Computed values

Compound; Space group; observed; Method; Volume [Å³ per atom]
TeO3; Im-3; TeO3 (R-3c): volume 11.27 Å³/atom (diffraction); r2SCAN+rVV10; 12.0